Simulation summary

Co2Ga2Ge (P-3m1), (11-20) surface, no spin by r2SCAN → WF 4.81 eV
cubic Laves phase CaPd2, (111) surface plane by r2SCAN → WF 2.82 eV
TiV2C2 (R-3m), (01-18) surface plane by r2SCAN → WF 3.94 eV
LaMg2Si2 (P4/mmm), (112) surface by r2SCAN → WF 3.60 eV
Ba3Pt4As4 (Immm), (017) surface by r2SCAN → WF 3.47 eV
ScRh2Sb (Fm-3m), (211) surface plane by r2SCAN → WF 3.95 eV
Ca2LaGe4 (Immm), (017) surface plane by r2SCAN → WF 3.34 eV
Hf2Ge (I4/mcm), (332) surface plane by r2SCAN → WF 4.11 eV
Nb2Mo (I4/mmm), (105) surface plane by r2SCAN → WF 4.15 eV
Hf4NiGa (P4/mcc), (310) surface plane by r2SCAN → WF 3.87 eV
TaW8 (I4/mmm), (301) surface plane by r2SCAN+rVV10 → WF 4.89 eV
Ti2Ga2Al (P4/m), (310) surface plane by r2SCAN+rVV10 → WF 4.21 eV
Mn5Co3 (Cmmm), (130) surface plane by r2SCAN → WF 3.92 eV
Sc6Mg2C (Fm-3m), (331) surface plane by r2SCAN+rVV10 → WF 3.58 eV
Fe3Pd4 (C2/m), (111) surface plane by r2SCAN → WF 4.29 eV
UTaC2 (I41/amd), (100) surface plane by r2SCAN+rVV10 → WF 2.77 eV
ThRu2B2 (Fddd), (101) surface by PBEsol → WF 4.07 eV
α-Sc, (20-21) surface plane by r2SCAN → WF 3.42 eV; vs experiment: Sc (P63/mmc): work function = 3.5 eV
Pt (Fm-3m), (111) surface by r2SCAN → WF 5.75 eV; vs experiment: work function = 6.1 eV ((111) face)
HfCuGe (I4/mmm), (112) surface by PBEsol → WF 4.56 eV
Nb3AsTe3 (P63/m), (10-10) surface plane by r2SCAN → WF 4.92 eV
Ta3Ru4Cu (Pmmm), (112) surface plane by r2SCAN → WF 4.77 eV
Sr3Zn (P4/mmm), (110) surface plane by r2SCAN+rVV10 → WF 2.72 eV
Fe2Co2Ge (R-3m), (10-11) surface plane by r2SCAN → WF 4.47 eV